{"formula": "monoclinic lutetium disilicate", "sg": "C2/m, No. 12", "observed": "volume = 12.51 Å³/atom (293 K, diffraction)", "xc": "DFT-PBE", "volume [Å³ per atom]": 12.7}
{"formula": "tetragonal magnesium difluoride", "case": "Sb(Mg), -2.4% biaxial strain in the (001) plane, 1/8 doping", "xc": "DFT-PBEsol", "substitution energy [eV]": 7.62}
{"formula": "cubic GeTe", "sg": "Fm-3m", "xc": "DFT-PBEsol", "highest zone-centre vibration of the computed cell [cm⁻¹]": 90.95}
{"formula": "(112̄0)-oriented trigonal AlAsGaSb surface", "sg": "P3m1, No. 156", "case": "film thickness 4.2 Å", "xc": "HSE06@PBE", "calculated smallest direct gap [eV]": 2.293}
{"formula": "(112̄0)-oriented rhombohedral Al₂As₅Ga₂In surface", "sg": "R3m, No. 160", "case": "film thickness 8.1 Å", "xc": "DFT (LDA)", "calculated smallest direct gap [eV]": 1.339}
{"formula": "(101̄0)-oriented alpha-disodium disulfide surface", "case": "film thickness 17.5 Å", "xc": "DFT-PBEsol", "surface energy [J/m²]": 0.48}
{"formula": "rock-salt SrS", "sg": "Fm-3m", "case": "(001) surface, 9.0 Å film", "xc": "DFT (r2SCAN)", "electron affinity [eV]": 1.78}
{"formula": "chalcopyrite CuGaSe2", "sg": "I-42d", "case": "neutral Se interstitial, 32-atom cell, from the pure elements", "xc": "PBEsol+D3", "remark": "doubtful: it includes the strain energy of another functional's geometry", "defect formation energy [eV]": 2.22}